First-principles data

With DFT (PBEsol), we obtain for FeSi (Pm-3m) a volume of 10 Å³ per atom.
Calculations on GaCu$_{2}$InO$_{4}$ (P$\bar{3}$m1) with MACE-MPA-0 (machine-learned potential) yield a volume of 13 Å³ per atom.
With MACE-MPA-0 (machine-learned potential), we obtain for Fe$_{3}$SnGe (R3m) a volume of 15 Å³ per atom.
With r2SCAN meta-GGA, we obtain for AuBSe$_{2}$ (P3m1) a volume of 20 Å³ per atom.
With rev-vdW-DF2, we obtain for B$_{2}$NP (Pmm2) (at 0.5 GPa) a volume of 12 Å³ per atom.
With rigid-ion Morse (force field), we obtain for TiGeO$_{4}$ (Pmmm) (uniaxial strain ∥ [100]: -1%) a volume of 10 Å³ per atom.
Calculations on ZnRh$_{2}$O$_{4}$ spinel with MACE-MPA-0 (machine-learned potential) yield a volume of 12 Å³ per atom. When it is measured, the volume is 11.12 Å³/atom (diffraction).
Calculations on NaSr$_{2}$SiBr (P4mm) with DFT (PBEsol) yield a volume of 42 Å³ per atom.
With rev-vdW-DF2, we obtain for FeNbTe$_{4}$ (Pm) ((001) plane strained biaxially by -3%) a volume of 24 Å³ per atom.
With PET-OMAD-S (machine-learned potential), we obtain for TaNb2P3 (Cc) a volume of 16 Å³ per atom.
Calculations on TaNbN2 (P321) (-1.5% uniaxial strain along [1-100]) with DFT (PBEsol) yield a volume of 11 Å³ per atom.
Calculations on Bi$_{2}$Ru$_{2}$O$_{7}$ (Fd$\bar{3}$m) ((110) plane strained biaxially by -0.5%) with MACE-MPA-0+D3(BJ) (machine-learned potential) yield a volume of 13 Å³ per atom.
With DFT (PBEsol), we obtain for Cs$_{2}$Pb$_{2}$Cl$_{3}$Br$_{3}$ (P$\bar{4}$m2) (at 4 GPa) a volume of 33 Å³ per atom.
Calculations on LiGaC (F$\bar{4}$3m) with PET-OMAD-S (machine-learned potential) yield a volume of 10 Å³ per atom.
Calculations on In$_{3}$Ag$_{5}$Se$_{4}$ (Cm) with DFT (PBEsol) yield a volume of 23 Å³ per atom.
With DFT (PBEsol), we obtain for InPOF5 (C2/m) a volume of 14 Å³ per atom.
With DFT-LDA, we obtain for Y$_{3}$BiO$_{4}$Se$_{2}$ (Amm2) ((010) plane strained biaxially by -1%) a volume of 17 Å³ per atom.
Calculations on La$_{3}$ScC (Pm$\bar{3}$m) with PET-MAD-S 1.6 (machine-learned potential) yield a volume of 29 Å³ per atom.
With DFT (PBE), we obtain for In$_{3}$GaN$_{4}$ (Pm) ((001) plane strained biaxially by +0.75%) a volume of 15 Å³ per atom.
With DFT (PBE), we obtain for TiMo (Cmmm) (uniaxial strain ∥ [001]: +3%) a volume of 16 Å³ per atom.
With DFT (PBE), we obtain for C15 Laves phase TaV$_{2}$ a volume of 15 Å³ per atom. Experimentally, it has a volume of 15.29 Å³/atom (diffraction).
Calculations on Pb2Ti2N3F3 (Pmmm) with SevenNet-l3i5 (machine-learned potential) yield a volume of 13 Å³ per atom.
Calculations on Ba$_{3}$SnTi$_{2}$O$_{9}$ (P4/mmm) (uniaxial strain ∥ [001]: +0.8%) with rigid-ion Morse (force field) yield a volume of 13 Å³ per atom.
Calculations on Cs2AgBiBr6 (Fm-3m) (-1.5% uniaxial strain along [111]) with DFT (PBEsol) yield a volume of 35 Å³ per atom.